First-principles data

Mn1 O5 Ta1 (Pnma) / r2SCAN+U (remark: has imaginary modes; without LO-TO splitting) / highest zone-center phonon frequency: 1055 cm-1
NiAs-type TiSe (P63/mmc) / r2SCAN (remark: has imaginary modes) / most imaginary phonon frequency: -48 cm-1 / highest phonon frequency: 287 cm-1
Mg1 O3 Sn2 (Pnma), holes in the valence band / r2SCAN + spin-orbit coupling / Seebeck coefficient at 900 K (doping 1e+18 per cm³): 619 μV/K / Seebeck coefficient at 900 K (doping 1e+19 per cm³): 424 μV/K / Seebeck coefficient at 900 K (doping 1e+20 per cm³): 229 μV/K / Seebeck coefficient at 900 K (doping 1e+21 per cm³): 71 μV/K
B2 caesium auride, holes in the valence band / HSE06 + spin-orbit coupling / highest power factor over relaxation time (300 K): 1.6 ×10¹⁰ W/(m K² s) / highest power factor over relaxation time (600 K): 4.3 ×10¹⁰ W/(m K² s) / highest power factor over relaxation time (900 K): 7.5 ×10¹⁰ W/(m K² s)
Cd2 Cl1 P3 (C2/c), at T = 600 K / r2SCAN / cubic forces at classical thermal displacements percent of harmonic: 24 / four phonon percent of heat carrying phonons scattering: 30 / tunnelling percent of conductivity: 17
Al4 O7 Sn1 (Pmn2₁) / r2SCAN / strongest Raman line: 151 cm-1 / strongest Raman line percent of area: 24 / strongest Raman line efficiency: 52 ×10⁻⁹ per cm per sr / total Raman efficiency: 210 ×10⁻⁹ per cm per sr / mean electronic permittivity: 3.04
Bi3 S6 Sc1 (R3̄) / r2SCAN+rVV10 / rms displacement along one axis at 0 K (Bi): 0.038 Å / rms displacement along one axis at 0 K (Sc): 0.049 Å / rms displacement along one axis at 0 K (S): 0.057 Å
Bi1 O4 Pd2 (P1̄) / HSE06 + spin-orbit coupling / undoped Seebeck coefficient with scattering by density of states (300 K): -96 μV/K / undoped Seebeck coefficient with scattering by density of states (600 K): 139 μV/K / undoped Seebeck coefficient with scattering by density of states (900 K): 215 μV/K
Bi1 Ca2 O6 Y1 (R3), at T = 300 K / r2SCAN / lattice thermal conductivity within one 100 nm grain (a): 4.5 W/(m K) / lattice thermal conductivity within one 100 nm grain (b): 4.5 W/(m K) / lattice thermal conductivity within one 100 nm grain (c): 4.1 W/(m K)
SrSnO₃ (strontium tin oxide) (R3̄) / r2SCAN / volume: 14.7 Å³/atom; vs expt.: SrSnO3 (Pnma): volume 13.07 Å³/atom (diffraction)
alpha-gadolinium metaborate / r2SCAN / isochoric specific heat at 298 K: 0.494 J/(g K)
ZnSiSb2 (I-42d) / r2SCAN / refractive indices for light polarised (across c): 3.754 / refractive indices for light polarised (along c): 3.800